First-principles data

Calculations on WMoGeSi3 (space group Amm2) (+1% uniaxial strain along [100]) with MACE-MPA-0 (machine-learned potential) yield an energy difference ΔE with respect to the unstrained lattice of 2.124 meV/atom and a stress along the uniaxial loading direction (positive for tension) of 4.845 GPa. With LDA, we obtain for cubic caesium lead fluoride an average volume per atom of 20.8 Å^3/atom. Experimentally, it has a volume of 22.12 Å³/atom (diffraction). With PBE, we obtain for TaGeSi (space group I4mm) (on the lattice of WGeSi) an average nearest-neighbour interatomic distance of 2.673 angstrom and a mean distance d_avg of the 10 nearest atoms from the Ta site of 2.688 angstrom. Calculations on Fe2N3 (space group P-3m1) with PBEsol yield a net spin moment of 0.86 Bohr magnetons per atom. Calculations on SnTiPb₂O₆ (space group P4mm) with HSE06 yield a calculated energy gap of 2.92 eV. With PBEsol, we obtain for Hf₃SrO₆ (space group P4/mmm) a crystallographic density Dx of 8.893 g cm⁻³, an average nearest-neighbour interatomic distance of 2.186 angstrom, an a of 4.064 angstrom, a lattice constant c of 8.128 angstrom and an average distance from the Hf site to its first coordination shell of 2.428 angstrom. With PBE, we obtain for SnHfGe₂O₈ (space group I4̄) an average volume per atom of 10.7 Å^3/atom. With HSE06@PBE, we obtain for SiGe₅ (space group I4̄m2) a calculated energy gap of 0.88 eV. Calculations on rocksalt scandium(III) nitride with SCAN yield an average volume per atom of 11.3 Å^3/atom. In the lab, it shows a volume of 11.46 Å³/atom (diffraction). With PET-OMat-S (machine-learned potential), we obtain for Sc5In3N8 (space group Pmm2) (+1.6% uniaxial strain along [010]) an average volume per atom of 12.2 Å^3/atom. With optB88-vdW, we obtain for cubic barium titanium oxide (space group Pm3̄m) a Poisson's ratio νH in the Hill approximation of 0.231, an isotropic aggregate VP of 7.303 km/s, a transverse sound velocity vt of the polycrystalline aggregate of 4.322 km/s and an elastic-constant Debye temperature TD of 606.3 K. In the lab, BaTiO3 (P4mm) shows a Poisson's ratio of 0.31 (polycrystal), a longitudinal speed of sound of 5.5 km/s and a transverse speed of sound of 3160 m/s (298 K, poled ceramic, constant D (piezoelectrically stiffened)). Calculations on BiSnMn₆ (space group P6̄m2) ((112̄0) biaxial strain, ε∥ = -3%, ε⊥ = 0) with PBE yield an average nearest-neighbour interatomic distance of 2.498 angstrom, a minimum first-shell distance around Sn of 2.711 angstrom and a d_max from Sn to its first coordination shell of 2.772 angstrom. With PBEsol, we obtain for Mn₃ZnO₇ (space group R3̄) a net spin moment of 0.82 Bohr magnetons per atom. Calculations on Cs2PbBrI5 (space group I4mm) with PET-OMAD-S (machine-learned potential) yield an average volume per atom of 42.4 Å^3/atom. With r2SCAN, we obtain for CdSc2O4 (space group I-4) an average volume per atom of 17.1 Å^3/atom. Calculations on Pt₃S₂Se₄ (space group P3m1) (biaxially strained by +0.5% in the (0001) plane) with PBE+D3(BJ) yield an a of 3.727 angstrom, a lattice constant c of 14.16 angstrom, a crystallographic density Dx of 9.411 g cm⁻³, an average nearest-neighbour interatomic distance of 2.481 angstrom, a minimum first-shell distance around Se of 2.505 angstrom and a d_max from Se to its first coordination shell of 2.516 angstrom.